First-principles data

We ran PET-MAD-S 1.6 (machine-learned potential) on Hg3ZrSe2Br6 [P2_1/c, monoclinic] and found that its volume is 31.0 Å³ per atom. When it is measured, the volume is 29.88 Å³/atom (diffraction).

We ran r²SCAN+rVV10 on VAg6In [P4/mmm, tetragonal] (remark: not the ground state) and found that its volume is 17.4 Å³ per atom.

When Hf3Ti3Ru4Ir2 [P4/mmm] is calculated with HSEsol, the volume is 15.4 Å³ per atom.

We ran DFT-PBEsol on Fe3Pt12Al [P4/mmm, tetragonal] and found that its volume is 14.4 Å³ per atom.

When TaCoIr [P6_3/mmc, hexagonal] is calculated with r²SCAN+rVV10, the volume is 13.7 Å³ per atom.

When ZrNb2Pt [Ama2] (at 1.5 GPa) is calculated with DFT-PBEsol, the volume is 17.6 Å³ per atom.

When Pb3Ge3S2Se4 [P-3m1] is calculated with DFT-HSE06, the volume is 24.8 Å³ per atom.

We ran DFT-HSE06 on AlCoNiCu [Pmmm] (remark: doubtful) and found that its volume is 12.0 Å³ per atom.

We ran rev-vdW-DF2 on VNbS2Se2 [P-3m1, trigonal] and found that its volume is 19.3 Å³ per atom.

We ran MACE-MPA-0 (machine-learned potential) on CoCu3Al6 [P3m1, trigonal] ([1-100] axis strained uniaxially by -1.5%) and found that its volume is 14.3 Å³ per atom.

We ran rVV10 on C5H4N2O3S2 [P-1, triclinic] (-3.6% biaxial strain parallel to (001)) and found that its volume is 10.7 Å³ per atom. Experiment gives unstrained C5H4N2O3S2 (P-1) a volume of 11.38 Å³/atom (293 K, diffraction).

We ran DFT-PBEsol on VPt2Al4 [R-3m, rhombohedral] ([1-100] axis strained uniaxially by +2%) (remark: not the ground state) and found that its volume is 15.4 Å³ per atom.

When Ag2AlGaS4 [I-42m, tetragonal] is calculated with DFT-HSE06, the volume is 21.5 Å³ per atom.

We ran DFT-HSE06 on Nb3Pt5 [P4/mmm] and found that its volume is 15.8 Å³ per atom.

When MoCo3 [R-3m, rhombohedral] is calculated with DFT-r2SCAN, the volume is 11.3 Å³ per atom. Experiment gives MoCo3 (P63/mmc) a volume of 11.69 Å³/atom (diffraction).

We ran DFT-PBEsol on Ni5CdP [P4/mmm, tetragonal] and found that its volume is 12.0 Å³ per atom.

We ran DFT-PBEsol on SrCaNI [P-6m2, hexagonal] (P3m1 atomic arrangement with 0% mixed pairs) and found that its volume is 24.1 Å³ per atom.

We ran DFT-HSE06 on YbPt [Pm-3m, cubic] (+1.2% biaxial strain parallel to (111)) and found that its volume is 21.5 Å³ per atom. Measurements on unstrained YbPt (Pnma) find a volume of 20.63 Å³/atom (diffraction).

We ran rVV10 on C11H15AuCl2N2O2 [P1, triclinic] (remark: doubtful: the cell isn't fully relaxed) and found that its volume is 9.9 Å³ per atom. Experiment gives it a volume of 10.55 Å³/atom (296 K, diffraction).

We ran DFT-PBEsol on Zr4Cu3 [I4/mmm, tetragonal] and found that its volume is 17.7 Å³ per atom.

We ran DFT-PBEsol on LiNi2 [Imma, orthorhombic] and found that its volume is 10.5 Å³ per atom.

We ran MACE-MPA-0 (machine-learned potential) on Pb2Cd2SSe3 [R3m, rhombohedral] and found that its volume is 33.6 Å³ per atom.

We ran DFT-PBEsol on Ag3BiSe4 [Pmn21] and found that its volume is 27.3 Å³ per atom.

We ran HISS on ZnGaSnAs3 [Imm2, orthorhombic] and found that its volume is 24.2 Å³ per atom.